First-principles data

PET-OMAD-S (machine-learned potential) gives Ta$_{3}$NbW$_{2}$C$_{3}$ (P3m1) (P3m1 atomic arrangement with 0% mixed pairs) a V/N of 13.2 Å³ per atom.
MACE-MPA-0+D3(BJ) (machine-learned potential) gives WCl3Br (C2/m) (at 2 GPa) a V/N of 22.1 Å³ per atom.
rev-vdW-DF2 predicts that HfPt2Se4Te2 (Cm) (-1% biaxial strain in the (001) plane) has a V/N of 24.1 Å³ per atom.
r²SCAN predicts that Cu$_{3}$SbS$_{4}$ (P$\bar{4}$3m) has a V/N of 21.5 Å³ per atom. Experiment gives Cu3SbS4 (I-42m) a volume of 19.55 Å³/atom (diffraction).
DFT-LDA gives CO$_{2}$ (P4$_{2}$/mnm) (at 4 GPa) a V/N of 10.5 Å³ per atom. Measurements on CO2 (Pa-3) at ambient pressure find a volume of 14.82 Å³/atom (150 K, diffraction).
GGA-PBEsol gives Sn$_{2}$TiO$_{4}$ (P4$_{2}$/mbc) (ε_[110] = -3%, uniaxial) a V/N of 14.9 Å³ per atom.
DFT-LDA predicts that LaMnTiSn$_{2}$ (I$\bar{4}$m2) (remark: doubtful) has a V/N of 21.8 Å³ per atom.
GGA-PBEsol gives Sn$_{7}$C$_{7}$Si$_{2}$ (P3m1) a V/N of 16.9 Å³ per atom.